## InGaO₃ [P6₃/mmc], +0.8% isotropic strain within the (0001) plane
DFT-LDA results
calculated min. direct gap: 1.943 eV
measured: unstrained InGaO3 (β-Ga2O3 type, C2/m): band gap 3.3 eV (approximate)

## Co₂PtSi₆ [P3̄m1]
SevenNet-0 (machine-learned potential) results
E_form: -0.48 eV/atom

## LiSbTe₂ [R3̄m]
r²SCAN+D3(BJ) results
harmonic average of the effective mass of holes over crystal directions: 0.591 m_0

## Fe₂Pt₃PdNi₂ [Pmm2]
DFT-LDA results
net magnetic moment μ: 1.12 Bohr magnetons per atom

## ZrO2 [P42/nmc], +2% uniaxial strain along [110]
DFT-LDA results
average volume per atom: 10.9 Å^3/atom
measured: unstrained ZrO2 (P42/nmc): volume 11.16 Å³/atom (diffraction)

## RhCuAl₆ [P6̄m2], at 2.5 GPa
RPBE results
density of states within about 0.2 eV of the Fermi energy: 0.355 states/eV per atom

## In₆PAs₅ [P3m1]
PET-OMat-S (machine-learned potential) results
E_form: -0.23 eV/atom

## Ta₂W₃CN₄ [P6̄m2], +1% isotropic strain within the (112̄0) plane
DFT (PBEsol) results
density of states within about 0.2 eV of the Fermi energy: 0.398 states/eV per atom
elastic strain energy: 4.918 meV atom⁻¹
mean biaxial stress (tension positive): 7.729 GPa

## CoMo [Pm3̄m]
optB88-vdW results
remark: without LO-TO splitting
highest phonon wavenumber at q = 0 (without LO–TO splitting): 133 cm⁻¹

## lutetium nickel borocarbide [I4/mmm], at 2 GPa
DFT (r2SCAN) results
average volume per atom: 10.3 Å^3/atom

## trigonal Te [P3121], +0.75% uniaxial strain along [11-20]
PBE+D3(BJ) results
remark: without LO-TO splitting
highest phonon wavenumber at q = 0 (without LO–TO splitting): 126 cm⁻¹
measured: unstrained Te (hexagonal (trigonal) tellurium, P3121): highest zone-centre phonon 141.1 cm⁻¹ (Raman)

## CsKFe₄As₄ [Cmmm], uniaxial strain ε = -2.25% along [100]
DFT (PBE) results
density of states within about 0.2 eV of the Fermi energy: 0.781 states/eV per atom
spin polarisation near the Fermi level: -61.70 %
largest local magnetic moment (spin contribution): 0.979 μB
elastic strain energy: 2.736 meV atom⁻¹
uniaxial normal stress (compression negative): -1.800 GPa

## LaY [R3m], -0.5% isotropic strain within the (0001) plane
DFT (r2SCAN) results
strain perpendicular to the (0001) plane: 0.196 %

## rhombohedral rubidium germanium iodide [R3m]
HSEsol results
calculated min. direct gap: 0.533 eV

## Ta₃NbO₁₀ [Pmm2], +1.5% isotropic strain within the (001) plane
HSE06@PBE results
calculated energy band gap: 3.53 eV

## TiTaSi₂ [Pm]
DFT (r2SCAN) results
density of states within about 0.4 eV of the Fermi energy: 0.484 states/eV per atom

## SrSeS [Cc]
DFT (r2SCAN) results
average volume per atom: 27.6 Å^3/atom

## Hf4Co7Ge6 [Im-3m], +2.4% biaxial strain in the (110) plane
DFT (PBEsol) results
remark: doubtful: the average over energy may be far from the value at the Fermi level itself, and can even change the other way
density of states within about 0.4 eV of the Fermi energy: 0.482 states/eV per atom

## ScCu3In2O6 [C2/m]
DFT (PBEsol) results
calculated min. direct gap: 1.365 eV

## SiHfCN [P4/mmm]
DFT (PBE) results
Debye temperature from elastic constants: 532.0 K

## tetratantalum hafnium pentacarbide [Immm]
DFT (PBE) results
E_form: -0.74 eV/atom

## LaPd₂As₂ [I4/mmm], -1% isotropic strain within the (001) plane
DFT-LDA results
strain perpendicular to the (001) plane: 1.266 %

## Li₂AgAl₃O₆ [C2/m], under biaxial strain of -2.4% in the (001) plane, other dimensions fixed
MACE-MPA-0 (machine-learned potential) results
elastic strain energy: 12.32 meV atom⁻¹
mean biaxial stress (tension positive): -9.226 GPa

## indium(III) iodide, ultrathin sheet
DFT (r2SCAN) results
electron affinity (EA): 4.46 eV

## Ga₆AlAs₇ [R3m], uniaxial strain ε = +3% along [11̄00]
DFT (PBEsol) results
CBM effective mass: 0.03 m_0

## MgZn₂O₃ [P3m1], +1.5% isotropic strain within the (0001) plane
DFT (PBE) results
strain perpendicular to the (0001) plane: -1.069 %

## Ni₂PdIn₃ [Cmmm]
LDA (VWN) results
density of states within about 0.2 eV of the Fermi energy: 0.504 states/eV per atom

## SnPb₄CGe₄ [R3m]
MS2 results
E_form: 0.58 eV/atom

## HfNb₂TiO₈ [Cmm2], +3% isotropic strain within the (010) plane
DFT (PBEsol) results
average volume per atom: 12.1 Å^3/atom

## Pb₃SSe₂ [I4/mmm]
PET-OMat-S (machine-learned potential) results
average volume per atom: 29.1 Å^3/atom

## InGa₃S₄ [P3m1], cell parameters taken from InGa₃Se₄
rev-vdW-DF2 results
CBM effective mass: 0.15 m_0

## Zr₃Si₃N₈ [R3̄m]
DFT (PBEsol) results
average volume per atom: 10.8 Å^3/atom